| Crystal | Symmetry | Case | Method | V/N [Å^3/atom] | experiment |
|---|---|---|---|---|---|
| trigonal AlGa₃As₃Sb | P3m1, #156 | +2.4% (10-10) biaxial strain | GFN1-xTB (tight binding) | 25.2 | - |
| rhombohedral VTiC₂ | R-3m, #166 | - | MACE-MPA-0 (machine-learned potential) | 9.5 | - |
| Nb2AsP | Cm | -1.5% uniaxial strain along [100] | PET-MAD-S 1.6 (machine-learned potential) | 16.6 | - |
| cubic AsTe | Fm-3m, #225 | - | GGA-PBE | 26.0 | - |
| trigonal Ga₃PAs₂ | P3m1, #156 | pressure: 4 GPa | GFN1-xTB (tight binding) | 22.1 | - |
| monoclinic Cu₂Pd₅ | C2/m, #12 | - | PET-OMat-S (machine-learned potential) | 14.4 | - |
| wurtzite GaAs | P63mc | -2.4% uniaxial strain along [1-100] | GGA-PBEsol | 22.7 | unstrained GaAs (F-43m): volume = 22.59 Å³/atom (diffraction) |
| ZnTe | F-43m | - | SevenNet-0 (machine-learned potential) | 29.6 | volume = 28.22 Å³/atom (diffraction) |